Mn6Ni16As7 (Fm-3m): theory against experiment

Lattice constant a
- calculated, DFT (PBE): 11.32 Å
- lab: 11.4 Å (diffraction)

Volume
- calculated, DFT (PBE): 12.52 Å³/atom
- calculated, r2SCAN meta-GGA: 12.32 Å³/atom
- lab: 12.77 Å³/atom (diffraction)